According to r2SCAN, ScZr$_{3}$Sb$_{2}$ in #107 has a calculated VBM–CBM gap of 0.00 eV. According to r2SCAN, a (1 1 0)-oriented Mg$_{3}$Rh$_{3}$Ga surface in #65 has a surface energy σ of 1.35 J/m^2. According to PBEsol, Y4AsTe3 in Cmmm has a G of 36 GPa and a tensile modulus of 92 GPa. According to r²SCAN+rVV10, LiBiS$_{2}$ in #141 has a G of 37 GPa and a tensile modulus of 91 GPa. According to HSE06+D3, SrSnO$_{2}$ in #59 has a calculated VBM–CBM gap of 1.78 eV. According to r2SCAN, a (2 1 1)-oriented PaTiTc$_{2}$ surface in #225 has a work function Φ of 3.44 eV. At the PBEsol level, rhombohedral Ir$_{3}$Te$_{8}$ shows a magnetic moment of 0.00 μB per atom. According to r2SCAN, AgCu$_{2}$AsTe$_{4}$ in #121 has a meta-GGA (r2SCAN) adsorption energy for *H of -0.21 eV, a meta-GGA (r2SCAN) adsorption energy for *Cl of -0.46 eV and a r2SCAN-calculated ΔΔE_ads(H − Cl) of 0.25 eV. At the r2SCAN level, a (1 0 1)-oriented BaCu$_{2}$In$_{5}$ surface in #71 shows a work function Φ of 3.36 eV. At the r2SCAN level, Sc$_{5}$SnS$_{4}$ in #12 shows a G of 51 GPa and a tensile modulus of 129 GPa. According to r2SCAN, a (10$\bar{1}$0)-oriented rhombohedral Al$_{4}$C$_{3}$ surface has a surface energy σ of 2.14 J/m^2. At the r²SCAN+rVV10 level, a neutral zinc-site vacancy in Zn$_{5}$Se$_{4}$S in #82 (zinc-rich environment) shows a defect formation enthalpy ΔH$_{f}$ of 3.75 eV. According to r²SCAN+rVV10, CuGa31Sb8As24 in R3m has a bulk modulus B$_{0}$ of 69 GPa. According to r2SCAN, hydrogen at an interstitial site in Zr$_{4}$MoC$_{5}$ in #166 has an E$_{bind}$ (single H interstitial) of -0.22 eV, a volume change on inserting one H atom of 8.3 Å^3 and a Δμ$_{tot}$ of the cell upon incorporation of a single H atom of 0.00 μB. When TaON (P21/c) is measured, the volume is 10.66 Å³/atom (diffraction). According to r²SCAN+rVV10, δ-TaON has a cell volume per atom of 13.0 Å³ per atom. According to r2SCAN, a (20$\bar{2}$1)-oriented Nb$_{4}$SiC$_{2}$ surface in #194 has a work function Φ of 3.88 eV. According to r²SCAN+U ΔSCF, scaled to measurement, Li$_{2}$SrSiO$_{4}$ in #152 has an estimated energy of the first Ce³⁺ 4f–5d absorption band of 3.33 eV. According to r²SCAN+rVV10, Ca$_{2}$Cu$_{2}$Sn$_{3}$ in #63 has a bulk modulus B$_{0}$ of 62 GPa. At the RPBE level, a (0 1 1)-oriented LaMo$_{5}$O$_{8}$ surface in #14 shows an E$_{ads}$(H) from RPBE of -0.48 eV. According to r2SCAN, a (1 1 2)-oriented CuAl2-type Fe$_{2}$B surface has a surface energy σ of 2.63 J/m^2. When Cd (P63/mmc) is measured, the shear modulus is 24 GPa (hexagonal) and the Young's modulus is 62.3 GPa (293 K, low reliability). According to PBEsol, hcp Cd in #194 has a G of 20 GPa and a tensile modulus of 53 GPa. According to r2SCAN, LaPd$_{8}$Cu$_{4}$ in #139 has a ΔH$_{f}$ of -0.35 eV atom⁻¹. At the HSE06 level, SrLaN$_{2}$ in #12 shows a ΔH$_{f}$ of -0.88 eV atom⁻¹. At the r2SCAN level, CeRhGe$_{3}$ in #107 (remark: the magnetic order is undecided) shows a magnetic moment of 0.00 μB per atom. At the r2SCAN level, Ca3Ga2P4 in C2/c shows a G of 37 GPa and a tensile modulus of 92 GPa. At the r2SCAN level, the (110) surface of BaSrZnTeO6 in F-43m shows a surface energy σ of 1.11 J/m^2. At the G0W0@r²SCAN level, CsBiCdTe$_{3}$ in #63 (atoms: as cut) shows a calculated G₀W₀ gap of 1.52 eV. According to r2SCAN, triclinic RbNbO$_{3}$ has a magnetic moment of 0.00 μB per atom. According to r²SCAN+rVV10, Cd$_{3}$SiO$_{5}$ in #129 has a magnetic moment of 0.00 μB per atom. According to r2SCAN, HfTi$_{2}$C$_{2}$ in #166 has a magnetic moment of 0.00 μB per atom. At the HSE06 level, Ag$_{2}$MgSiS$_{4}$ in #7 shows a magnetic moment of 0.00 μB per atom. According to PBEsol, a (0001)-oriented Zr$_{5}$Sb$_{3}$S surface in #193 has a surface energy σ of 1.35 J/m^2.